compound, symmetry, system, method, remark, result, experiment
ZrPtS4, P2/m, "-3% (100) biaxial strain, out-of-plane dimension fixed", LDA (VWN), -, computed lowest direct bandgap 0.525 eV, -
FeCo, R-3m, -, revTPSS, doubtful: it includes the strain energy of another functional's geometry, E_form 0.07 eV/atom, -
3C-SiC, F-43m, +3% biaxial strain in the (111) plane, GW (G₀W₀@PBE), -, computed energy band gap 2.00 eV, "unstrained SiC (3C, F-43m): band gap = 2.39 eV"
B2 NbRu, Pm-3m, -, DFT (LDA), without LO-TO splitting, top zone-centre optical mode 131 1/cm, -
NiPd2Zn, P4/mmm, keeping the NiCu2Zn lattice, DFT (r2SCAN), -, DOS within ~0.2 eV of EF 0.634 states/eV per atom; avg. Fermi velocity vF 4.323 10⁵ m/s; spin polarization near EF -35.60 %; highest spin moment of any atom 0.608 μ_B, -
Fe3GaBi, R-3m, -, PET-OMat-S (machine-learned potential), -, V/N 15.6 Å3/atom, -
Ti2TaNbN4, P2/m, -, r2SCAN+rVV10, -, DOS within ~0.2 eV of EF 0.419 states/eV per atom, -
SbGa3Al2N6, Cm, -, DFT-PBE, -, V/N 12.3 Å3/atom, -
Hf4ZnPbC2, P-6m2, -, DFT-PBEsol, -, DOS within ~0.2 eV of EF 0.396 states/eV per atom, -
Li2FeNiO4, I-4m2, +1.6% (110) biaxial strain, DFT-PBEsol, -, strain along the (110) plane normal -0.818 %, -
rock-salt LaP, Fm-3m, "+3% biaxial strain in the (001) plane, other dimensions held", PBE+D3(BJ), -, strain energy per atom 28.50 meV atom⁻¹; mean in-plane stress σ∥ (positive = tensile) 5.212 GPa, -
MnFeNi2, Pmmm, -, DFT (LDA), -, DOS within ~0.4 eV of EF 1.034 states/eV per atom; highest spin moment of any atom 2.720 μ_B, -
BaPbHf2O6, P4/mmm, pressurized to 5 GPa, GLLB-SC, -, me* 0.78 m₀, -
Ti7NbN8, C2/m, -, DFT-PBEsol, -, E_form -1.83 eV/atom, -
HfZrNb2O8, Pmm2, -1% (001) biaxial strain, PW91, "doubtful: the average over energy may be far from the value at the Fermi level itself, and can even change the other way", DOS within ~0.4 eV of EF 0.484 states/eV per atom, -
B2 MgY, Pm-3m, -, DFT-PBE, -, second-order elastic constant C44 38.85 GPa; isotropic Poisson ratio (VRH) 0.283; aggregate compressional wave velocity VP 4.526 km s⁻¹; transverse wave speed cT in a polycrystalline solid 2.491 km s⁻¹; Debye characteristic temperature from elastic data 274.0 K, C44 = 39 GPa
GeSi3, C2/m, -0.75% uniaxial strain along [100], MACE-MPA-0 (machine-learned potential), -, V/N 21.0 Å3/atom, -
NaCl-type SnSe, -, +1.6% (001) biaxial strain, DFT-PBEsol, without LO-TO splitting, top zone-centre optical mode 34 1/cm, -
L12 Cu3Zn, -, -, DFT-PBE, -, V/N 12.5 Å3/atom, -
Ga5Al2SbAs6, R3m, -, DFT-PBEsol, -, E_form -0.28 eV/atom, -
ZrNbCN, P4/mmm, +3.6% (001) biaxial strain, PET-OMat-S (machine-learned potential), -, V/N 12.5 Å3/atom, -
Li2Ag3In3, Cm, +3% (001) biaxial strain, PBE+D3(BJ), -, strain energy per atom 10.86 meV atom⁻¹; mean in-plane stress σ∥ (positive = tensile) 3.026 GPa, -
h-BN, P63/mmc, -4.5% biaxial strain in the (0001) plane, HSE06@PBE, -, computed lowest direct bandgap 5.247 eV, "BN (hexagonal (h-BN), P63/mmc): smallest direct gap = 6.4 eV (film, 300 K, photocurrent spectroscopy)"
LaIr3, R-3m, -, DFT-PBEsol, -, a 5.347 angstrom; unit cell dimension c 26.39 angstrom; theoretical density 16.37 g/cm^3; ⟨dNN⟩ 2.737 angstrom, "a = 5.32, c = 26.34 Å (rhombohedral PuNi3 type, hexagonal setting, diffraction)"